Simulation summary

Task: estimate the HSE06+D3(BJ) result for t-Te (+0.75% biaxial strain parallel to (101̄0)).
Answer: computed electronic band gap 0.60 eV
As measured, unstrained Te (trigonal, P3121) has a band gap of 0.32 eV (quoted from earlier literature).

Task: estimate the DFT (PBE) result for Ni2GaAs (space group Pmc21) (+3% shear strain between [010] and [001]).
Answer: computed electronic band gap 0.00 eV

Q: What does DFT (PBE) give for Ti2GaC MAX phase (space group P63/mmc) (+5.4% shear strain between [0001] and [11-20])?
A: The computed electronic band gap is 0.00 eV.

Task: estimate the DFT-LDA result for orthorhombic PbZrCl₆ (space group Pmma).
Answer: computed electronic band gap 0.00 eV

Task: estimate the r2SCAN meta-GGA result for orthorhombic Ru₄IrCu₃Al₆ (space group Amm2) (+1% biaxial strain parallel to (001)).
Answer: computed electronic band gap 0.00 eV

Task: estimate the HSE06 hybrid DFT result for tetragonal Li₂GeWO₆ (space group P4/m).
Answer: computed electronic band gap 2.94 eV

Task: estimate the HSE06@PBE result for rhombohedral Ga₃PO₇ (space group R3m).
Answer: computed electronic band gap 4.84 eV

Task: estimate the RPBE result for cubic InS (space group F4̄3m).
Answer: computed electronic band gap 0.00 eV
Experiment gives InS (orthorhombic, Pnnm) a band gap of 1.9 eV.

Task: estimate the DFT-LDA result for trigonal ordered Cd₂Ge₀.₅Si₀.₅O₄ (space group P3m1).
Answer: computed electronic band gap 0.98 eV

Task: estimate the DFT (PBE) result for Li2NbBiO6 (space group R3).
Answer: computed electronic band gap 1.71 eV

Task: estimate the rSCAN result for tetragonal Sr₃HfSnO₇ (space group I4mm).
Answer: computed electronic band gap 3.74 eV

Task: estimate the DFT (PBEsol) result for monoclinic GaAl₂Sb₂As (space group Cm).
Answer: computed electronic band gap 0.30 eV

Task: estimate the TPSS result for tetragonal Pb₂ZrSnO₆ (space group P4/mmm) (P = 8 GPa).
Answer: computed electronic band gap 2.51 eV

Q: What does revPBE give for Pt2In3Ga (space group P-4m2) (at 4.5 GPa)?
A: The computed electronic band gap is 0.00 eV.

Q: What does r2SCAN meta-GGA give for Ge4SeTe3 (space group C2/m)?
A: The computed electronic band gap is 0.25 eV.

Task: estimate the GFN1-xTB (tight binding) result for monoclinic Si₄C (space group Cm) (biaxially strained by +1% in the (0001) plane, cell otherwise fixed) (remark: doubtful: so small a gap may close between the k-points).
Answer: computed electronic band gap 0.07 eV
In the lab, Si0.8C0.2 (alloy, amorphous) shows a band gap of 2.0 eV (film, plasma-deposited from SiH4 and C2H4).

Task: estimate the HSE03 result for orthorhombic SnPbSSe (space group Pmc2₁).
Answer: computed electronic band gap 0.92 eV

Q: What does DFT (PBE) give for monoclinic Cd₃CuO₄ (space group C2/m)?
A: The computed electronic band gap is 0.00 eV.

Task: estimate the DFT (PBE) result for monoclinic MgLa₂TiO₆ (space group P2₁/c) (uniaxial strain ε = +3% along [100]).
Answer: computed electronic band gap 3.12 eV

Task: estimate the HSE06@PBE result for trigonal MgCdHgSe₃ (space group P3m1) (+0.8% biaxial strain parallel to (112̄0)).
Answer: computed electronic band gap 0.99 eV

Task: estimate the PBEsol+D3(BJ) result for tetragonal ordered CdSe₀.₂₅Te₀.₇₅ (space group P4̄m2) (at the lattice parameters of Hg₄SeTe₃).
Answer: computed electronic band gap 0.48 eV

Q: What does GW (G0W0@PBE) give for trigonal In₂GaP₃ (space group P3m1) (uniaxial strain ε = +1.5% along [0001])?
A: The computed electronic band gap is 1.15 eV.

Task: estimate the B3PW91 result for zinc blende AlP.
Answer: computed electronic band gap 2.86 eV
In experiments on it, the band gap is 2.5 eV (300 K).

Task: estimate the DFT (PBEsol) result for orthorhombic ordered Zr₀.₂₅Ti₁.₇₅N (space group Amm2) (uniaxial strain ε = -3% along [001]).
Answer: computed electronic band gap 0.00 eV

Task: estimate the PBE+D3(BJ) result for orthorhombic Cd₂GeZnSe₄ (space group Amm2) (P = 6 GPa).
Answer: computed electronic band gap 0.00 eV

Q: What does HSE06 hybrid DFT give for gamma-CuBr (+3% biaxial strain parallel to (001))?
A: The computed electronic band gap is 1.23 eV.
When unstrained CuBr (F-43m) is measured, the band gap is 2.94 eV (298 K).

Task: estimate the DFT-LDA result for rhombohedral InAlO₃ (space group R3̄c) (at the lattice parameters of YAlO₃).
Answer: computed electronic band gap 2.07 eV

Task: estimate the PBE0 result for LaScF6 (space group P2/m).
Answer: computed electronic band gap 8.00 eV

Task: estimate the r²SCAN+rVV10 result for trigonal PtS₂ (space group P3̄m1) (remark: doubtful: it relaxed to a cell whose proportions differ from the given one's by over 8%).
Answer: computed electronic band gap 0.78 eV
Experimentally, it has a band gap of 0.95 eV (layer-type structure).

Q: What does DFT (PBEsol) give for CdMnSSe (space group Cm) (-0.5% biaxial strain in the (001) plane)?
A: The computed electronic band gap is 0.22 eV.

Q: What does PBE0 give for BaCaTi2O6 (space group Fm-3m) (-0.75% biaxial strain in the (111) plane)?
A: The computed electronic band gap is 3.99 eV.

Q: What does GFN1-xTB (tight binding) give for rock-salt AgCl (space group Fm-3m) (-1.5% biaxial strain in the (110) plane)?
A: The computed electronic band gap is 1.80 eV.
As measured, unstrained AgCl (rock-salt, Fm-3m) has a band gap of 3.2 eV (300 K, indirect).